| compound | symmetry | system | experiment | functional | remark | result |
|---|---|---|---|---|---|---|
| gallium(III) phosphide | R-3m | +2% biaxial strain in the (11-20) plane | unstrained GaP (F-43m): volume 20.24 Å³/atom (diffraction) | PBE | - | average volume per atom 22 Å³ per atom |
| strontium phosphide Sr<sub>3</sub>P<sub>4</sub> | Fdd2 | - | volume 25.90 Å³/atom (diffraction) | SevenNet-0 (machine-learned potential) | - | average volume per atom 26 Å³ per atom |
| ZrVTe8 | P422 | - | - | PBE | - | average volume per atom 31 Å³ per atom |
| gallium aluminum phosphide GaAl<sub>6</sub>P<sub>7</sub> | Cm | -1% biaxial strain in the (010) plane | - | r²SCAN | - | average volume per atom 20 Å³ per atom |
| rutile MgF2 | P42/mnm | +1% biaxial strain in the (001) plane, other dimensions held | unstrained MgF2 (P42/mnm): static permittivity 5.5 | PBEsol | - | static ε<sub>r</sub> 5 |
| AlAuOSe | Pmm2 | - | - | LDA | doubtful | N(E) within ~0.2 eV of E<sub>F</sub> 0.358 states/eV per atom |
| InS | C2/m | +0.5% biaxial strain in the (001) plane | unstrained InS (Pnnm): highest zone-centre phonon 317.6 cm⁻¹ (single crystal, 300 K, Raman scattering) | PBE+D3(BJ) | without LO-TO splitting | maximum zone-center phonon frequency (no LO-TO splitting) 288 cm-1 |
| copper iron diselenide | P-42m | - | - | PET-OMat-S (machine-learned potential) | not the ground state | ΔE<sub>f</sub> -0.1 eV per atom |
| titanium niobium vanadium oxide Ti<sub>2</sub>NbVO<sub>8</sub> | Cmm2 | +2.4% uniaxial strain along [010] | - | PBE | - | average volume per atom 11 Å³ per atom |
| tungsten molybdenum oxide W<sub>3</sub>MoO<sub>12</sub> | I4mm | -0.8% uniaxial strain along [110] | - | PBEsol | - | computed smallest direct gap 0.344 eV |
| Sn<sub>4</sub>SiGe<sub>5</sub> | Imm2 | +3% uniaxial strain along [010] | - | MACE-MPA-0 (machine-learned potential) | - | average volume per atom 28 Å³ per atom |
| zinc hafnium tin oxide Zn<sub>2</sub>HfSnO<sub>6</sub> | R3 | - | - | MACE-MPA-0 (machine-learned potential) | - | elastic constant C<sub>44</sub> 78.18 GPa; polycrystalline Poisson's ratio ν (Hill average) 0.249; isotropic aggregate V<sub>P</sub> 5.687 km s⁻¹; transverse elastic wave velocity in the polycrystal 3.287 km s⁻¹; θ<sub>D</sub>^el 475.6 K |
| 4H-carborundum | - | +4.5% biaxial strain in the (0001) plane | - | PBE | - | (0001) out-of-plane strain -0.757 % |
| zirconium manganese cobalt selenide Zr<sub>2</sub>MnCoSe<sub>2</sub> | R3m | - | - | PBE | - | ΔE<sub>f</sub> -0.5 eV per atom |
| WNbS<sub>3</sub>Se | P3m1 | -2% uniaxial strain along [11-20] | - | PBE+D3(BJ) | - | average volume per atom 18 Å³ per atom |
| CdZnSnO4 | Pmma | - | - | HSEsol | - | computed energy gap 2.0 eV |
| Si7Ge3Sn4 | Imm2 | +1.5% uniaxial strain along [010] | - | r²SCAN | - | N(E) within ~0.4 eV of E<sub>F</sub> 0.067 states/eV per atom; total energy per atom referenced to zero strain 2.003 meV atom⁻¹; longitudinal stress in uniaxial tension (+) or compression (−) 1.731 GPa |
| copper silver sulfide | P4/nmm | +3.6% biaxial strain in the (100) plane | - | PBEsol | - | total energy per atom referenced to zero strain 12.96 meV atom⁻¹; average in-plane stress (tensile positive) 3.591 GPa |
| CuLi2Sb | Fm-3m | on the lattice of NaLi2Sb | - | r²SCAN | - | computed energy gap 0.0 eV |
| cadmium manganese telluride CdMnTe<sub>2</sub> | P3m1 | - | - | PBE | not the ground state; without LO-TO splitting | maximum zone-center phonon frequency (no LO-TO splitting) 178 cm-1 |
| pyrite-type palladium diarsenide | - | - | - | WC | - | computed energy gap 0.0 eV |
| YBi2Pb | P4/mmm | - | - | PET-OMat-S (machine-learned potential) | - | elastic constant C<sub>44</sub> 18.20 GPa; polycrystalline Poisson's ratio ν (Hill average) 0.375; isotropic aggregate V<sub>P</sub> 2.581 km s⁻¹; transverse elastic wave velocity in the polycrystal 1.155 km s⁻¹; θ<sub>D</sub>^el 124.3 K |
| W3MoS8 | Imm2 | - | - | MACE-MPA-0+D3(BJ) (machine-learned potential) | - | average volume per atom 18 Å³ per atom |
| platinum(IV) selenide | - | two-dimensional (2D) nanosheet | - | PBEsol+SOC | - | CBM depth below vacuum 4.3 eV |